formula  symmetry  case  measured  functional  remark  result
GaCu3Y2Ge4  P-4m2  Ge(Cu)^0 center (4-fold site), 30-atom cell  -  rev-vdW-DF2  -  electronic density of states near the Fermi level (within about 0.4 eV) 0.337 states/eV per atom
β-Nb2C  P-31m  B substituting for C (site 2 of 2), 1 in 9  -  rVV10  doubtful: it includes the strain energy of another functional's geometry  substitutional energy 0.83 eV
Al2Sc (10-10)  P63/mmc  9.2 Å film  -  LDA  -  electronic density of states near the Fermi level (within about 0.2 eV) 0.830 states/eV per atom
Be2MgSe3  Cc  -  -  HSE06  -  cell volume per atom 19.8 Å^3/atom
γ-InSe  -  Au(Se) center (site 2 of 2), 1 in 14  undoped InSe (R3m): band gap 1.35 eV (at an unstated temperature, from exciton peaks in transmission)  rVV10  -  theoretical largest gap near EF 0.325 eV; theoretical gap between the highest occupied and lowest unoccupied levels 0.000 eV
USrO4 (11-20)  R-3m  5.8 Å film  -  r²SCAN  -  ionization potential 4.86 eV
CuAuF6  R-3  -  -  rVV10  doubtful: it includes the strain energy of another functional's geometry  formation energy -1.27 eV/atom
AlB2-type ZrB2  -  Ir(Zr) center, 1 in 8  -  r²SCAN+rVV10  -  substitutional energy 5.24 eV
matlockite-type PbFI  -  isolated sheet, 1 layer  -  HSEsol  -  electron affinity (EA) 4.10 eV
NbCrSr2O6  C2/m  S(O) center (5-fold site), 1 in 18  undoped NbCrSr2O6 (Fm-3m): band gap 2.36 eV (diffuse reflectance)  r²SCAN  not the ground state  theoretical largest gap near EF 1.568 eV; theoretical gap between the highest occupied and lowest unoccupied levels 1.568 eV
Sr3Bi2Se6  R-3m  neutral Se vacancy (next to 6 Sr), 33-atom cell, from the pure elements  -  r²SCAN+D4  doubtful: it includes the strain energy of another functional's geometry  energy of formation 5.10 eV
BaMg2Zn2Ge2  R-3m  -  -  SOGGA  -  electronic density of states near the Fermi level (within about 0.4 eV) 0.250 states/eV per atom
PtRu  P4/nmm  Ni(Pt) center, 1 in 16  -  PBEsol  -  electronic density of states near the Fermi level (within about 0.4 eV) 0.934 states/eV per atom
NiPdSr2As4  Pm  Pt(Pd) center, 1 in 4  -  SevenNet-0 (machine-learned potential)  -  substitutional energy -0.16 eV
Zr4SiC2  P21/m  Si(C)^0 center, 28-atom cell, from the pure elements  -  r²SCAN  -  energy of formation 1.99 eV
ZnAg3Y4 (110)  P4/mmm  10.1 Å film  -  r²SCAN  -  mean NN distance 3.009 Å; slab thickness d between the centres of the outermost atoms 7.756 Å; closest atom–atom distance 2.985 Å